{"compound": "Ge2Si3Sn", "space_group": "P3m1", "system": "+2.4% biaxial strain in the (10-10) plane", "method": "GFN1-xTB (tight binding)", "volume [Å³/atom]": 24.8}
{"compound": "NbSi4Ti2V", "space_group": "Pmm2", "method": "PBEsol", "volume [Å³/atom]": 14.2}
{"compound": "BaO3Ti", "space_group": "Amm2", "system": "+1.2% biaxial strain in the (001) plane", "method": "PET-MAD-S 1.6 (machine-learned potential)", "volume [Å³/atom]": 13.3, "lab value": "unstrained BaO3Ti (Amm2): volume = 12.87 Å³/atom (diffraction)"}
{"compound": "As2Mo2O", "space_group": "R-3m", "system": "+1.5% uniaxial strain along [0001]", "method": "PBEsol", "volume [Å³/atom]": 19.8}
{"compound": "HgBe3S2Se2", "space_group": "Pmm2", "method": "PET-OMAD-S (machine-learned potential)", "volume [Å³/atom]": 17.9}
{"compound": "Co4Ge7Si", "space_group": "C2", "system": "+1.5% uniaxial strain along [100]", "method": "PBE", "volume [Å³/atom]": 14.5}
{"compound": "HfS4Ti", "space_group": "P3m1", "method": "PBE+D3(BJ)", "volume [Å³/atom]": 20.2}
{"compound": "MgO2Zn", "space_group": "Cm", "system": "-1% uniaxial strain along [100]", "method": "PBE", "volume [Å³/atom]": 12.2}
{"compound": "BaGaMg14", "space_group": "Amm2", "system": "-0.5% biaxial strain in the (010) plane", "method": "PET-OMat-S (machine-learned potential)", "volume [Å³/atom]": 24.5}
{"compound": "Al6As6GaSb", "space_group": "Cm", "method": "PET-MAD-S 1.6 (machine-learned potential)", "volume [Å³/atom]": 23.8}
{"compound": "hexagonal GeO2", "method": "LDA", "volume [Å³/atom]": 12.9, "lab value": "volume = 13.54 Å³/atom (298 K, diffraction)"}
{"compound": "AgNO3", "space_group": "R-3c", "method": "LDA", "volume [Å³/atom]": 11.8, "lab value": "AgNO3 (Pbca): volume = 12.97 Å³/atom (diffraction)"}
{"compound": "graphite (C)", "space_group": "P63/mmc", "method": "rVV10", "volume [Å³/atom]": 8.9, "lab value": "volume = 8.82 Å³/atom (diffraction)"}
{"compound": "Al5BN8Sc2", "space_group": "P3m1", "method": "PBE", "volume [Å³/atom]": 11.1}
{"compound": "hcp Pd", "method": "PET-OMAD-S (machine-learned potential)", "volume [Å³/atom]": 14.6, "lab value": "Pd (Fm-3m): volume = 14.75 Å³/atom (diffraction)"}
{"compound": "C2NbTa", "space_group": "P-6m2", "method": "MACE-MPA-0 (machine-learned potential)", "volume [Å³/atom]": 11.5}
{"compound": "MoRu", "space_group": "R-3m", "method": "PET-MAD-S 1.6 (machine-learned potential)", "volume [Å³/atom]": 14.7}
{"compound": "HfS4V", "space_group": "P-6m2", "system": "+1.6% biaxial strain in the (0001) plane", "method": "PBE+D3(BJ)", "volume [Å³/atom]": 19.4}
{"compound": "Hf2NbO6", "space_group": "P-3m1", "system": "-3.6% uniaxial strain along [0001]", "method": "PBE", "volume [Å³/atom]": 10.7}
{"compound": "HfN6Zr5", "space_group": "C2/m", "system": "-0.75% biaxial strain in the (010) plane", "method": "PBEsol", "volume [Å³/atom]": 11.6}
{"compound": "NiAu", "space_group": "R-3m", "system": "-2% biaxial strain in the (0001) plane", "method": "PBE", "volume [Å³/atom]": 14.3}
{"compound": "BiCu", "space_group": "R-3m", "method": "PBEsol", "volume [Å³/atom]": 21.1}
{"compound": "Hf2Se10Zr3", "space_group": "C2/m", "method": "PBE", "volume [Å³/atom]": 22.3}
{"compound": "AlAuCr4S8", "space_group": "F-43m", "method": "MACE-MPA-0 (machine-learned potential)", "volume [Å³/atom]": 18.5}
{"compound": "Y2Ni8GaAl", "space_group": "Cmmm", "system": "+1% biaxial strain in the (010) plane", "method": "PBEsol", "volume [Å³/atom]": 13.8}
{"compound": "GeO4Zr", "space_group": "I-4m2", "system": "+3% biaxial strain in the (110) plane", "method": "LDA", "volume [Å³/atom]": 12.5, "lab value": "unstrained GeO4Zr (I41/a): volume = 10.41 Å³/atom (diffraction)"}
{"compound": "Ge2Ru2Th", "space_group": "I4/mmm", "system": "+0.8% uniaxial strain along [110]", "method": "PBEsol", "volume [Å³/atom]": 17.9}
{"compound": "GeO8Si3", "space_group": "Immm", "system": "+1.5% biaxial strain in the (001) plane", "method": "PBEsol", "volume [Å³/atom]": 8.5}
{"compound": "AgAlPt3O8", "space_group": "R3m", "method": "PW91", "volume [Å³/atom]": 12.2}
{"compound": "AlO3Y", "space_group": "R-3", "system": "at 2 GPa", "method": "AM05", "volume [Å³/atom]": 11.2, "lab value": "AlO3Y (P63/mmc) at ambient pressure: volume = 12.34 Å³/atom (diffraction)"}
{"compound": "CdH6Pb2", "space_group": "I4/mmm", "method": "LDA", "volume [Å³/atom]": 11.7}
{"compound": "zinc-blende SiGe", "space_group": "F-43m", "system": "+0.8% biaxial strain in the (110) plane", "method": "MS2", "volume [Å³/atom]": 21.7}